trigonal Ni7Ge2Si2 (No. 156), at 9 GPa / r²SCAN / calculated band gap: 0.00 eV
orthorhombic GaAl5As6 (No. 25), +1.2% biaxial strain in the (001) plane / HSE06@PBE / calculated smallest direct gap: 1.926 eV
monoclinic Bi4STe5 (No. 8) / r2SCAN+D3(BJ) / formation energy per atom: -0.28 eV atom⁻¹
tetragonal CaCoSn2 (No. 129), at 6 GPa / PBEsol / mean atomic volume: 19.9 Å³/atom
monoclinic Ag2HgSnSTe3 (No. 8), +1.6% biaxial strain in the (010) plane / PBEsol / E_strained − E_unstrained: 3.180 meV/atom / average in-plane stress (tensile positive): 1.058 GPa
monoclinic TiAu6In (No. 12) / optB88-vdW / calculated band gap: 0.00 eV
C24H16S2 (P21/c), at 1 GPa / HSE06+D3 / me*: 1.93 mₑ
monoclinic Ge2SeTe (No. 8), +1.5% biaxial strain in the (001) plane / HSE06 / unit cell dimension a: 7.656 Å / b-axis lattice constant: 4.119 Å / lattice parameter c: 6.933 Å / density: 5.647 g/cm3 / mean distance to the closest neighbouring atom: 2.663 Å / minimum first-shell coordination distance d_min of Se: 2.596 Å
hexagonal SrNiO3, at 3 GPa / HSE06 / unit cell dimension a: 5.337 Å / lattice parameter c: 4.705 Å / density: 5.561 g/cm3 / mean distance to the closest neighbouring atom: 2.010 Å / minimum first-shell coordination distance d_min of Ni: 1.845 Å / maximum first-shell bond length around nickel: 1.845 Å [experimental value: SrNiO3 (P63/mmc) at ambient pressure: a = 5.355, c = 4.86 Å]
tetragonal Mn5SeTe4 (No. 119) / PBEsol (remark: not the ground state) / mean density of states in a window of roughly ±0.2 eV centred on EF: 0.578 states/eV per atom / electron spin polarization in an energy window around EF: -54.67 % / Hill shear modulus: 10.10 GPa / Young's modulus (Voigt–Reuss–Hill average): 27.63 GPa / elastic constant C11: 51.08 GPa / elastic constant C12: 22.68 GPa
triclinic C4H4Cl2 (No. 2), at 6 GPa / HSE06+D3 / maximum first-shell bond length around hydrogen: 1.080 Å / ΔV/V: -26.39 %
tetragonal RbGaHf2O6 (No. 123), at 5 GPa / PET-MAD-S 1.6 (machine-learned potential) / mean atomic volume: 14.1 Å³/atom
rhombohedral PbCrF6 (No. 148) / PBEsol (remark: doubtful) / highest spin magnetic moment among all atomic sites: 1.621 Bohr magnetons
trigonal AuAgCl6 (No. 149), +1.5% biaxial strain in the (0001) plane / rSCAN / calculated band gap: 0.51 eV
trigonal In8P4As3Sb (No. 156) / MACE-MPA-0 (machine-learned potential) / formation energy per atom: -0.21 eV atom⁻¹
monoclinic C2H8N6NiS2 (No. 14), at 2 GPa / MGGAC (remark: doubtful: the result may have an error that comes from the set-up or the analysis) / me*: 3.31 mₑ